Calculated properties

We ran GFN1-xTB (tight binding) on B3 beryllium telluride (+0.5% [001] uniaxial strain) and found that its volume per atom is 21 Å³ per atom.
Experiment gives GeTe (Fm-3m) a volume of 27.16 Å³/atom (diffraction). When GeTe in Cmc21 is calculated with rev-vdW-DF2, the volume per atom is 31 Å³ per atom.